DFT results

With r2SCAN meta-GGA, we obtain for a (001) slab of FeB-type YPt (Pnma, No. 62) (11.0 Å thick) a computed band gap E<sub>g</sub> of 0.0 eV.

With DFT (PBEsol), we obtain for NiRu (P4/mmm, No. 123) an a-axis lattice constant of 2.559 angstrom, a c-axis lattice parameter of 3.640 angstrom, a ρ of 11.13 g cm⁻³, a mean nearest-neighbour distance of 2.559 angstrom and a shortest nearest-neighbor distance of 2.559 angstrom.

With r2SCAN meta-GGA, we obtain for the (11-20) surface of NaBiS2 (R-3m) (8.1 Å film) a surface energy per unit area of 0.4 J m⁻².

Calculations on As<sub>S</sub> (next to 3 Hg and 1 Zn) in MgHgZn<sub>2</sub>S<sub>4</sub> (P3m1, No. 156) (1 of 16 replaced) with DFT (PBE) yield a substitution energy E<sub>sub</sub> of 1.4 eV.

Calculations on LiBeAs (P4/nmm, No. 129) with DFT-LDA yield a computed largest spacing between adjacent energy levels near the Fermi level of 1.063 eV and a computed electronic gap between occupied and empty levels of 1.063 eV.

With DFT-LDA, we obtain for a sheet of Sc2Ge2S5 (P-3m1) (2 layers) a computed direct gap E<sub>g</sub>,dir of 0.948 eV.

Calculations on a 2D slab of HfTaSe<sub>4</sub> with DFT (PBE) yield a work function φ of 4.8 eV.

Calculations on a (11-20) slab of Ga<sub>2</sub>CS (R3m, No. 160) (7.0 Å thick) with PBE+D3(BJ) yield a computed band gap E<sub>g</sub> of 1.0 eV.

Calculations on Sc<sub>2</sub>AlGaO<sub>6</sub> (Cm, No. 8) with SevenNet-l3i5 (machine-learned potential) yield a mean atomic volume of 12 Å³/atom.

With rev-vdW-DF2, we obtain for Zr substituting for Ti (next to 3 S and 3 Se) in TiSnS3Se (P3m1) (1 in 6) (remark: doubtful: it includes the strain energy of another functional's geometry) a substitution energy E<sub>sub</sub> of -0.8 eV.

With DFT (PBEsol), we obtain for Ni<sub>2</sub>AsSb (P-6m2, No. 187) a density of states within about 0.4 eV of the Fermi energy of 0.543 states/eV per atom.

Calculations on TaVO<sub>5</sub> (P2<sub>1</sub>/m, No. 11) with PET-OMat-S (machine-learned potential) yield a mean atomic volume of 13 Å³/atom. Measurements on TaVO5 (Pnma) find a volume of 16.19 Å³/atom (diffraction).

With r2SCAN meta-GGA, we obtain for a (100) slab of layered perovskite KLaTiO<sub>4</sub> (9.5 Å thick) a mean nearest-neighbour distance of 2.105 angstrom, a distance between the top and bottom atomic planes of the slab of 8.007 angstrom and a shortest nearest-neighbor distance of 1.710 angstrom.

Calculations on Ti<sub>Zr</sub><sup>×</sup> in ZrTi<sub>2</sub>N<sub>3</sub> (I4/mmm, No. 139) (30-atom cell, chemical potentials of the pure elements) with DFT (PBEsol) (remark: doubtful: it includes the strain energy of another functional's geometry) yield a formation energy E<sub>f</sub> of 0.1 eV.

Calculations on the (010) surface of Fe5Co (Cmmm) (4.0 Å film) with r2SCAN meta-GGA yield a density of states within about 0.2 eV of the Fermi energy of 0.951 states/eV per atom, a spin polarisation near the Fermi level of -67.69 % and a largest local spin magnetic moment μ<sub>spin</sub> of 2.986 μ_B.

With PBE0@PBE, we obtain for Al<sub>3</sub>BP<sub>4</sub> (Cm, No. 8) a computed band gap E<sub>g</sub> of 2.2 eV.

Calculations on a (11-20) slab of GaAlPSb (P3m1, No. 156) (6.1 Å thick) with DFT (PBEsol) yield a surface energy per unit area of 0.5 J m⁻².

With DFT (PBE), we obtain for a (001) slab of rock-salt HfC (Fm-3m, No. 225) (9.3 Å thick) a surface energy per unit area of 1.7 J m⁻². Measurements on HfC (phase not stated) find a mean surface energy of 2.13 J/m² (1723 K, multiphase equilibrium).

With DFT (PBEsol), we obtain for Mg<sub>3</sub>ZnO<sub>4</sub> (Cm, No. 8) (-1.5% biaxial strain in the (11-20) plane) a computed largest spacing between adjacent energy levels near the Fermi level of 2.140 eV and a computed electronic gap between occupied and empty levels of 2.140 eV.

Calculations on a (010) thin film of TiGeSi (thickness: approx. 8 Å, indexing: ordered cell, substitution: Ta for outermost Ge) with PW91 yield a density of states within about 0.2 eV of the Fermi energy of 0.727 states/eV per atom.

Calculations on PdPtPb8 (C222) with EAM (force field) yield a max. Γ phonon freq. (computed cell) of 115.9 cm-1 and an energy of mixing ΔE<sub>mix</sub> (reference states: PtPb<sub>4</sub> and PdPb<sub>4</sub>, both in space group Ccce) of 0.112 meV/atom.

With DFT (PBEsol), we obtain for a 2D slab of Hf<sub>2</sub>Zr<sub>2</sub>Se<sub>3</sub>STe<sub>4</sub> a mean nearest-neighbour distance of 2.679 angstrom, a height difference Δz between the highest and lowest atoms of 3.720 angstrom, an a-axis lattice constant of 7.574 angstrom, a unit-cell edge length b of 13.08 angstrom, an average distance between Se and its 3 nearest neighbours of 2.674 angstrom and an average distance between S and its 3 nearest neighbours of 2.534 angstrom.

Calculations on Li<sub>18</sub>Si<sub>3</sub>Ge<sub>5</sub> (P3m1, No. 156) with PET-OMat-S (machine-learned potential) yield a bulk elastic modulus of 36 GPa.

Calculations on TiNb<sub>2</sub>Al<sub>9</sub> (C2/m, No. 12) with DFT (PBEsol) yield a ΔH<sub>f</sub> of -0.4 eV/atom.